Calculations on delafossite CuAlO2 (R-3m) (+2.4% biaxial strain in the (0001) plane) with PBE yield an out-of-plane strain normal to (0001) of -0.756 %.
With PBE+D3(BJ), we obtain for 2H-tungsten diselenide (+2% biaxial (0001) strain at constant perpendicular cell length) (remark: without LO-TO splitting) a maximum zone-center phonon frequency (no LO-TO splitting) of 301 cm-1. Experimentally, unstrained WSe2 (P63/mmc) has a highest zone-centre phonon of 310 cm⁻¹ (resonant Raman scattering).
With GFN1-xTB (tight binding), we obtain for ordered Ge$_{0.5}$Si$_{2.5}$N$_{4}$ (Pm) ([010] axis strained uniaxially by -1%) a strain energy of 1.147 meV atom⁻¹ and a σ (uniaxial, tension positive) of -3.186 GPa.
With PBEsol, we obtain for ordered In$_{0.5}$Ga$_{0.5}$Te (I4/mcm) ([001] axis strained uniaxially by +1.6%) (remark: without LO-TO splitting) a maximum zone-center phonon frequency (no LO-TO splitting) of 216 cm-1.